Calculations on K2BaTe2 [P-3m1] with a learned potential, Reuss's bound at 300 K, on a structure that the potential relaxed and DFT didn't yield a Reuss bulk modulus at room temperature from a machine-learning interatomic potential of 20 GPa.
Experiment gives Co2MnSn0.5Sb0.5 (alloy, Fm-3m) a saturation moment per atom of 1.315 μB (5 K, SQUID). With DFT (PBE), we obtain for Mn₂Co₄SnSb [I4₁/amd] a largest atomic magnetic moment of 3.29 μB, a saturation magnetisation μ_0M_s of 1.19 T, an absolute DOS spin polarization at E_F of 100 % and a FM stabilisation energy against the most favourable competing order of 138 meV per magnetic atom.